Simulation summary

| formula | space group | system | measured | functional | remark | result |
|---|---|---|---|---|---|---|
| SnGeSe3 | P-31m | - | - | rev-vdW-DF2 | - | cell volume per atom 26.0 Å³ per atom |
| Li12As2BiP | Imm2 | -1.2% uniaxial strain along [010] | - | r²SCAN+D4 | doubtful | harmonic mean of the directional hole effective masses 0.424 m0 |
| C₁₂H₄Cl₄S₄ | P2₁/c, #14 | external pressure of 2 GPa | - | rVV10 | doubtful | harmonic mean of the directional hole effective masses 4.954 m0 |
| brownmillerite Sr₂In₂O₅ | Ima2, #46 | -1% uniaxial deformation along [010] | unstrained Sr2In2O5 (Ima2): volume 15.46 Å³/atom (diffraction) | SevenNet-0 (machine-learned potential) | - | cell volume per atom 16.1 Å³ per atom |
| SrPb₂Te₂Se | Immm, #71 | - | - | DFT-PBEsol | - | compression modulus 44 GPa |
| VPd₅Te | P4/mmm, #123 | -0.75% uniaxial deformation along [001] | - | DFT-HSE06 | - | maximum local spin moment 1.944 μ_B |
| SbGaS2Se | Cmc21 | - | - | B1WC | - | theoretical smallest valence-to-conduction band gap at the same k-point 2.342 eV; median of the energy distribution of optical transitions 5.077 eV |
| TiNb2NiSi4 | Pm | - | - | DFT-HSE06 | - | E_f -0.53 eV/atom |
| Sc₂AsSb | P4/mmm, #123 | - | - | MACE-MPA-0 (machine-learned potential) | - | compression modulus 72 GPa |
| HfTa₂WC₃ | R3m, #160 | - | - | DFT-PBEsol | - | E_f -0.58 eV/atom |
| HfZrSbAs | P3m1, #156 | - | - | DFT-r2SCAN | - | density of electronic states g(E) within roughly 0.4 eV on either side of the Fermi level 0.287 states/eV per atom; relative energy vs. P-6m2 ordering 0.948 meV/atom |
| GaBi | I4/m | on the lattice of InBi | - | DFT-r2SCAN | - | density of electronic states g(E) within roughly 0.2 eV on either side of the Fermi level 0.437 states/eV per atom |
| Sn₄GeS₄Se₆ | P3m1, #156 | +3.6% uniaxial deformation along [0001] | - | PBE0 | doubtful: the run may have ended in a false, metastable or unconverged electronic or spin state | theoretical energy band gap 1.34 eV |
| BaTiRuO6 | P-31m | - | - | DFT-r2SCAN | - | unit-cell edge length a 5.265 angstrom; c 11.07 angstrom; volumetric mass density 4.776 g cm⁻³; mean nearest-neighbour distance 2.002 angstrom; distance from ruthenium to the closest atom in its first coordination shell 1.919 angstrom; longest Ru–neighbour distance in the first coordination sphere 1.919 angstrom |
| Sr₅Cu | P4/mmm, #123 | - | - | DFT-r2SCAN | - | cell volume per atom 45.0 Å³ per atom |
| LiSc₄Ru₂ | R-3m, #166 | - | - | WC | - | theoretical energy band gap 0.00 eV |
| AuCu5 | Pmmn | - | - | PET-OMAD-S (machine-learned potential) | - | cell volume per atom 12.3 Å³ per atom |
| Y2Ge2O7 | C2/c | - | Y2Ge2O7 (P41212): volume 13.02 Å³/atom (diffraction) | DFT-r2SCAN | - | cell volume per atom 14.1 Å³ per atom |
| Hf₂TaS₄Se₂ | Cm, #8 | - | - | r²SCAN+D3(BJ) | doubtful: it includes the strain energy of another functional's geometry | E_f -1.53 eV/atom |
| PdInSn₄ | P4/mmm, #123 | - | - | DFT-r2SCAN | - | theoretical energy band gap 0.00 eV |
| Co4RuSi5 | P4/m | - | - | DFT-PBEsol | - | volumetric mass density 7.318 g cm⁻³; mean nearest-neighbour distance 2.368 angstrom; unit-cell edge length a 6.266 angstrom; c 2.758 angstrom; ⟨d⟩ from the Ru site to its 14 NNs 2.612 angstrom |
| Mn₄Pt₄Ni | I4/mmm, #139 | - | - | DFT-PBEsol | not the ground state | cell volume per atom 13.6 Å³ per atom |
| AlIn₃Br₁₂ | C2, #5 | +2.4% equibiaxial strain in (100) | - | sX-LDA | - | theoretical smallest valence-to-conduction band gap at the same k-point 3.418 eV |
| HfPd₂In | P4/mmm, #123 | +0.8% equibiaxial strain in (001) | - | DFT-PBEsol | without LO-TO splitting | top zone-centre optical mode 167 1/cm |